DFT results

Calculations on Ga3In2As2Sb3 (R3m, #160) (under biaxial strain of +0.8% in the (0001) plane) with r²SCAN yield a perpendicular strain ε⊥ along the (0001) normal of -0.386 %.

With r²SCAN, we obtain for CoTaTi2 (Ama2, #40) a mass density of 9.215 g/cc, an average nearest-neighbor distance of 2.538 Å, a lattice constant a of 4.915 Å, a b-axis lattice constant of 7.020 Å, a c-axis lattice parameter of 7.011 Å and a mean Co-site bond distance (CN = 12) of 2.765 Å.

With GGA-PBEsol, we obtain for Ru4Ti3Ge4 (Immm, #71) a cell volume per atom of 15.2 Å3/atom.

Measurements on unstrained ZrB2 (P6/mmm) find a volume of 10.18 Å³/atom (diffraction). With r²SCAN, we obtain for AlB2-type ZrB2 (P6/mmm) (-1% uniaxial strain along [1-100]) a cell volume per atom of 10.2 Å3/atom.